Calculated properties

| Crystal | Symmetry | Case | Functional | Remark | WF [eV] | experimental value |
|---|---|---|---|---|---|---|
| CoCu2 | P-6m2, No. 187 | (11-20) slab, slab thickness = 6.2 Å | HSE06 | - | 4.2 | - |
| WMoS3Se | - | bromine substituting for selenium in a sheet, 1 out of 6 | TM | doubtful | 3.8 | - |
| MnFe3CoNi | P4mm, No. 99 | (110) slab, slab thickness = 6.9 Å | PBEsol | doubtful | 4.7 | - |
| Zr2NbSe6 | - | iodine substituting for selenium (next to 1 Nb and 2 Zr) in a sheet, 1 out of 18 | rev-vdW-DF2 | doubtful | 5.1 | - |
| V4Rh5 | - | (100) film, about 8 Å thick ({110} on the underlying cubic axes), with Ir for the outermost Rh | MS-B86bl | - | 4.5 | - |
| RuPt | P4/nmm, No. 129 | (110) slab, slab thickness = 7.6 Å | HSE06 | - | 5.3 | - |
| ordered Hf1.5Ti0.5Pd | P4mm, No. 99 | (110) slab, slab thickness = 9.1 Å | HSE06 | - | 3.8 | - |
| La2PdGa | P4/mmm, No. 123 | (110) slab, slab thickness = 12.9 Å | r2SCAN+SOC | - | 2.8 | - |
| IrCu2 | P-3m1, No. 164 | (0001) slab, slab thickness = 12.6 Å | PBEsol | - | 5.3 | - |
| NbMo3S8 | - | sheet | HSE06 | - | 6.2 | - |
| TaNb2Al | P4/mmm | (110) surface, 4.8 Å film | rev-vdW-DF2 | - | 5.0 | - |
| Y4AsTe3 | I4/mmm | (100) surface, 12.0 Å film | N12 | - | 2.8 | - |
| 2H-VSe2 | P63/mmc | sheet, 2 layers | LDA | - | 5.8 | VSe2 (P-3m1): work function 5 eV (film, 1 layer, 300 K, synchrotron photoemission) |
| Ni2CuAl3 | P4/mmm, No. 123 | (110) slab, slab thickness = 6.1 Å | HSE03 | - | 4.7 | - |
| TiV4Cr | C2/m, No. 12 | (010) slab, slab thickness = 8.3 Å | PBEsol | - | 4.7 | - |
| Ti4Mo | P21/m, No. 11 | (100) slab, slab thickness = 8.9 Å | PBEsol | - | 3.9 | - |